Calculated properties

Formula & Space group & Case & Method & Remark & Result & experiment \\
\hline
NbMn$_4$Al & F$\bar{4}$3m, cubic & - & MS-B86bl & doubtful & ΔE$_f$ -0.13 eV/atom & - \\
Tl$_2$In$_3$Cl$_2$Br$_3$ & Cm, monoclinic & - & PBEsol & - & bulk elastic modulus 21 GPa & - \\
W$_2$Nb & Cmcm, orthorhombic & (100) plane strained biaxially by +1.2% & r²SCAN & - & lattice constant a 3.174 Å; b-axis lattice constant 13.81 Å; c 4.589 Å; density ρ 15.21 g/cm³; nearest-neighbor distance averaged over all atoms 2.749 Å; shortest center-to-vertex distance in the Nb coordination polyhedron 2.790 Å & - \\
Ti$_2$RhAl$_3$ & P3m1, trigonal & - & HSE06 & - & electronic density of states near the Fermi level (within about 0.2 eV) 0.368 states/eV per atom; Hill-averaged shear modulus G$_H$ 51.48 GPa; Hill-averaged Young's modulus 134.8 GPa; C$_{11}$ 180.4 GPa; C$_{12}$ 96.62 GPa; C$_{13}$ 56.57 GPa & - \\
BiNbO$_4$ & I4$_1$/a, tetragonal & - & HSE06 & - & cell volume per atom 13.4 A^3/atom & BiNbO4 (P-1): volume = 13.55 Å³/atom (diffraction) \\
Rb$_2$SrCd$_2$S$_4$ & C2/m, monoclinic & (001) plane strained biaxially by +2% & PBEsol & - & lowest zone-center optical phonon frequency (negative if imaginary) 42.43 cm⁻¹; orientationally averaged electronic relative permittivity ε$_r$,∞ 4.536; n$_∞$ (orientational average) 2.130 & - \\
Y$_3$Mg$_2$Al & P4/mmm, tetragonal & - & SevenNet-l3i5 (machine-learned potential) & - & ΔE$_f$ -0.24 eV/atom & - \\
GeSH$_2$ & Cm, monoclinic & - & rev-vdW-DF2 & - & cell volume per atom 19.7 A^3/atom & - \\
Ni2GeO4 & Fd-3m & at 4 GPa & PET-OMat-S (machine-learned potential) & without LO-TO splitting & maximum zone-center phonon frequency (no LO-TO splitting) 726 cm⁻¹ & - \\
CaAgZnSi$_2$ & I$\bar{4}$m2, tetragonal & (001) plane strained biaxially by +3% & OFR2 & - & electronic density of states near the Fermi level (within about 0.2 eV) 0.223 states/eV per atom; average in-plane stress (tensile positive) 4.107 GPa & - \\
Mg2ZnCu2O5 & Imm2 & - & PBEsol & - & ΔE$_f$ -1.47 eV/atom & - \\
Ga$_2$Si$_2$O$_7$ & Fd$\bar{3}$m, cubic & with the lattice vectors of In$_2$Si$_2$O$_7$ & MACE-MPA-0 (machine-learned potential) & - & lowest zone-center optical phonon frequency (negative if imaginary) -155.5 cm⁻¹ & - \\
HfZrSnS6 & Cm & +1% biaxial strain in the (001) plane & r2SCAN+D3(BJ) & without LO-TO splitting & maximum zone-center phonon frequency (no LO-TO splitting) 336 cm⁻¹ & - \\
LuAlSi$_2$O$_7$ & C2, monoclinic & - & r2SCAN+rVV10 & - & ΔE$_f$ -3.35 eV/atom & - \\
MgY2ScN & P4/mmm & - & r²SCAN & - & electronic density of states near the Fermi level (within about 0.2 eV) 0.572 states/eV per atom & - \\
fluorite-type SrCl2 & Fm-3m & - & HSE06+D3 & - & cell volume per atom 28.2 A^3/atom & volume = 28.30 Å³/atom (diffraction) \\